{"compound": "indium gallium scandium nitride (In4Ga3ScN8)", "space_group": "Pm, No. 6", "method": "MACE-MPA-0 (machine-learned potential)", "formation enthalpy [eV/atom]": -0.34}
{"compound": "sodium titanium selenide (NaTi3Se6)", "space_group": "P-3m1, No. 164", "method": "PBE+D3(BJ)", "formation enthalpy [eV/atom]": -1.16}
{"compound": "BaCuSnSe4", "space_group": "I4mm", "method": "revPBE", "formation enthalpy [eV/atom]": -0.57}
{"compound": "β-NiZn", "space_group": "Pm-3m, No. 221", "method": "DFT (PBEsol)", "formation enthalpy [eV/atom]": -0.26}
{"compound": "NaAg2PS4", "space_group": "P-421m", "method": "MACE-MPA-0+D3(BJ) (machine-learned potential)", "formation enthalpy [eV/atom]": -0.45}
{"compound": "TaMo2GeSi5", "space_group": "Cm, No. 8", "method": "DFT (PBEsol)", "formation enthalpy [eV/atom]": -0.49}
{"compound": "ScSb3Se4Te2", "space_group": "R3m, No. 160", "method": "PET-OMat-S+D3(BJ) (machine-learned potential)", "formation enthalpy [eV/atom]": -0.51}
{"compound": "TiN (titanium(III) nitride)", "method": "DFT (PBEsol)", "formation enthalpy [eV/atom]": -1.96, "observed": "formation enthalpy = -338.1 kJ/mol (298 K)"}